Calculated properties

LAK predicts that Ga₃In₄P₆As in R3m has a me* of 0.14 m0.
SevenNet-l3i5 (machine-learned potential) gives Y6AlN7 in C2/m a lowest optical phonon frequency at Γ (imaginary shown as negative) of -310.5 cm⁻¹.
rev-vdW-DF2 predicts that AlB₂N₃ in Cm (P = 4 GPa) has an a-axis length of 12.38 Å, a b-axis lattice constant of 2.631 Å, a unit-cell parameter c of 7.351 Å, a mass density of 2.843 g/cm³, a mean nearest-neighbour distance of 1.506 Å and a min. Al–1NN distance of 1.762 Å.
PW91 gives NiNaKF₄ in I4mm (remark: doubtful) a me* of 1.53 m0.
DFT (PBE) gives ordered W₀.₂₅Mo₀.₇₅N in P2/m a DOS near EF (about ±0.2 eV) of 0.445 states/eV per atom, a polycrystalline shear modulus in the Voigt-Reuss-Hill approximation of 232.9 GPa and a polycrystalline Young's modulus (Hill) of 574.3 GPa.
PET-OMat-S (machine-learned potential) gives PbSi2C3 in P3m1 (at 6 GPa) a lowest optical phonon frequency at Γ (imaginary shown as negative) of 100.6 cm⁻¹.
DFT (PBEsol) predicts that ScCuO₂ in P6̄m2 (P = 7.5 GPa) has a volume of 11.5 Å³ per atom. When ScCuO2 (P63/mmc) at ambient pressure is measured, the volume is 12.77 Å³/atom (50 K, diffraction).
PBE+D3(BJ) gives WSTe in P6̄m2 an E_f of -0.44 eV per atom.
DFT-LDA predicts that hcp Re in P63/mmc (+3% biaxial strain in the (11-20) plane) (remark: doubtful) has a Fermi velocity averaged over the Fermi surface of 5.211 10⁵ m/s.
DFT-LDA gives Mn2Pt3Ni3 in P4mm a net spin moment of 1.06 μB per atom.
DFT (PBE) gives InScAl2N4 in Pmm2 a reciprocal of the direction-averaged inverse hole effective mass of 0.362 m0.
AM05 gives W₆Ta in C2/m (remark: doubtful: the k-mesh, or the interpolation on it, may be too coarse) a DOS near EF (about ±0.2 eV) of 0.391 states/eV per atom.
PET-OMat-S (machine-learned potential) gives NbGaC₂ in P6₃mc (fixed GaVC₂ cell) a lowest optical phonon frequency at Γ (imaginary shown as negative) of 53.35 cm⁻¹.
DFT (r2SCAN) predicts that SnSi₂O₆ in C2 (P = 9 GPa) has a calculated minimum direct band gap of 4.059 eV.
DFT (PBE) gives ZrTiSi4 in F222 (+2.4% biaxial strain in the (001) plane) a calculated E_gap of 0.00 eV.
DFT (PBEsol) gives ordered PbZr₀.₅Ti₀.₅O₃ in P4mm (+0.75% [100] uniaxial strain) (remark: doubtful) a reciprocal of the direction-averaged inverse hole effective mass of 0.503 m0.